DFT results

Tm<sub>2</sub>CdS<sub>4</sub> thiospinel
functional: revPBE+D3
a-axis lattice constant: 11.024 Å
expt.: a = 11.085 Å (experimental value from ICSD)

CeOs<sub>4</sub>P<sub>12</sub> (Im-3, #204)
functional: vdW-DF3-opt2
a-axis lattice constant: 8.099 Å
expt.: a = 8.075 Å (skutterudite)

CaTe<sub>2</sub>O<sub>5</sub> (P2<sub>1</sub>/c, #14)
functional: RPBE
a-axis lattice constant: 10.050 Å
lattice constant b: 6.142 Å
unit-cell parameter c: 11.254 Å
angle between the a and c axes: 112.21 deg

strontium aluminum niobate (Fm-3m, #225)
functional: PBE+D3
a-axis lattice constant: 7.796 Å
expt.: a = 7.779 Å (295 K, X-ray powder diffraction)

NiO (Fm-3m)
functional: revPBE
a-axis lattice constant: 4.227 Å
expt.: a = 4.17 Å (rock-salt, paramagnetic phase, approximate)

GdPt (Pnma, #62)
functional: BLYP
a-axis lattice constant: 7.411 Å
lattice constant b: 4.537 Å
unit-cell parameter c: 5.763 Å
expt.: a = 7.164, b = 4.458, c = 5.574 Å (diffraction, on the paper's own axes)

chalcopyrite AISe
functional: GGA-PBE
a-axis lattice constant: 6.196 Å
unit-cell parameter c: 12.072 Å
expt.: a = 6.102, c = 11.69 Å (chalcopyrite, 298 K)

calcium gadolinium oxoborate (Cm, #8)
functional: B3LYP
a-axis lattice constant: 8.144 Å
lattice constant b: 16.168 Å
unit-cell parameter c: 3.581 Å
angle between the a and c axes: 101.29 deg
expt.: a = 8.105, b = 16.032, c = 3.56 Å (295 K, powder XRD, on the paper's own axes)

gadolinium monoarsenide (Fm-3m, #225)
functional: r2SCAN0
a-axis lattice constant: 5.897 Å
expt.: a = 5.86 Å

Cs<sub>2</sub>In<sub>2</sub>(Te<sub>4</sub>O<sub>10</sub>)(TeO<sub>3</sub>)<sub>2</sub> (P-1, #2)
functional: AM05
a-axis lattice constant: 5.824 Å
lattice constant b: 7.980 Å
unit-cell parameter c: 11.247 Å
unit cell angle ∠(b, c): 78.26 deg
angle between the a and c axes: 89.90 deg
angle between the a and b axes: 72.41 deg

LiF (Fm-3m)
functional: r²SCAN
a-axis lattice constant: 3.990 Å
expt.: a = 4.026 Å

Na<sub>3</sub>WO<sub>4</sub>Cl (P4/nmm, #129)
functional: HSE06+D3
a-axis lattice constant: 7.386 Å
unit-cell parameter c: 5.248 Å
expt.: a = 7.518, c = 5.36 Å (293 K, diffraction)

antimonic oxide (C2/c, #15)
functional: r2SCAN+D3
a-axis lattice constant: 12.658 Å
lattice constant b: 4.788 Å
unit-cell parameter c: 5.431 Å
angle between the a and c axes: 103.84 deg
expt.: a = 12.65, b = 4.78, c = 5.42 Å (powder, X-ray diffraction, on the paper's own axes)

orthorhombic Ag<sub>8</sub>SnSe<sub>6</sub>
functional: r2SCANh
remark: it relaxed far from the starting structure
a-axis lattice constant: 8.030 Å
lattice constant b: 7.854 Å
unit-cell parameter c: 11.044 Å
expt.: a = 7.917, b = 7.822, c = 11.045 Å (on the paper's own axes)

CdI2-type cobaltous bromide
functional: PBE0
a-axis lattice constant: 3.770 Å
unit-cell parameter c: 6.962 Å
expt.: a = 3.69 Å

Heusler Pd2ZrAl (Fm-3m)
functional: HSE
a-axis lattice constant: 6.418 Å
expt.: a = 6.39 Å (L2_1, polycrystal, powder XRD Rietveld)